Computed values

Crystal; Symmetry; Case; experiment; Method; Remark; Top optical phonon [cm-1]
Ag1 Mg1 P1; No. 62; -; -; DFT (PBE); without LO-TO splitting; 302
As1 B2 Sb1; No. 115; (001) plane strained biaxially by +2%; -; DFT (PBE); without LO-TO splitting; 635
Cd1 Mg3 O6 Zn2; No. 156; -; -; SevenNet-l3i5 (machine-learned potential); without LO-TO splitting; 594
O6 Pb2 Sn1 Zr1; No. 25; -; -; SevenNet-l3i5 (machine-learned potential); without LO-TO splitting; 674
zinc blende InP; -; (001) plane strained biaxially by +1%; unstrained InP (zincblende, F-43m): highest zone-centre phonon = 308.2 cm⁻¹ (4.2 K, quoted from earlier work); DFT (PBE); without LO-TO splitting; 280
ordered LiCl₀.₇₅Br₀.₂₅; No. 65; -3% strain applied along the [100] axis; -; vdW-DF2; without LO-TO splitting; 410
Hf1 S2 Se2 Zr1; No. 164; +2% strain applied along the [11̄00] axis; -; PBE+D3(BJ); without LO-TO splitting; 321
Nb1 P1; No. 109; -; highest zone-centre phonon = 391 cm⁻¹ (single crystal, Raman at room temperature); DFT (PBEsol); without LO-TO splitting; 392
Cr1 Mg1 O2; No. 166; -; -; PET-OMat-S (machine-learned potential); "not the ground state; without LO-TO splitting"; 507
ordered InSe₀.₅S₀.₅; No. 186; under 1 GPa; -; PET-OMat-S+D3(BJ) (machine-learned potential); without LO-TO splitting; 275
Ag1 As1 Sn1; No. 131; -; -; PET-OMAD-S (machine-learned potential); without LO-TO splitting; 267
Ga1 In4 N6 Sc1; No. 12; -; -; MACE-MPA-0 (machine-learned potential); without LO-TO splitting; 550
Hf1 Mo1 N2; No. 156; -; -; MACE-MPA-0 (machine-learned potential); without LO-TO splitting; 512
Cu1 La2 S4; No. 139; -; -; SevenNet-0 (machine-learned potential); without LO-TO splitting; 413
Na1 Sn3; No. 221; in the NaPb₃ lattice; -; DFT (PBEsol); without LO-TO splitting; 141
Ge5 Hf1 N8; No. 166; -; -; SevenNet-l3i5+D3(BJ) (machine-learned potential); without LO-TO splitting; 793
L12 Pt3Sn; Pm-3m; at 2.5 GPa; -; DFT (PBE); without LO-TO splitting; 170
cubic SrSnO₃; -; -; -; rigid-ion Morse (force field); without LO-TO splitting; 722
Ag1 Li1 Y6; No. 187; -; -; SevenNet-l3i5 (machine-learned potential); without LO-TO splitting; 251
O2 Ti1; No. 180; -; O2 Ti1 (rutile, P42/mnm): highest zone-centre phonon = 826 cm⁻¹ (Raman-active B2g mode); DFT (PBEsol); without LO-TO splitting; 975
Al2 La1 Ni1; No. 65; -; -; SevenNet-l3i5 (machine-learned potential); without LO-TO splitting; 347
lonsdaleite Si; -; -0.5% strain applied along the [11̄00] axis; unstrained Si (4-layer polytype, P63/mmc): highest zone-centre phonon = 516 cm⁻¹ (powder, Raman at room temperature); DFT (PBEsol); without LO-TO splitting; 505
α-GaN; -; +1% biaxial strain parallel to (0001), zero out-of-plane strain; unstrained GaN (P63mc): highest zone-centre phonon = 692 cm⁻¹ (300 K, inelastic x-ray scattering); DFT (PBEsol); without LO-TO splitting; 663
rock-salt ScN; Fm-3m; +0.5% uniaxial strain along [001]; ScN (Fm-3m): highest zone-centre phonon = 340.7 cm⁻¹ (film, spectroscopic ellipsometry); DFT (PBEsol); without LO-TO splitting; 308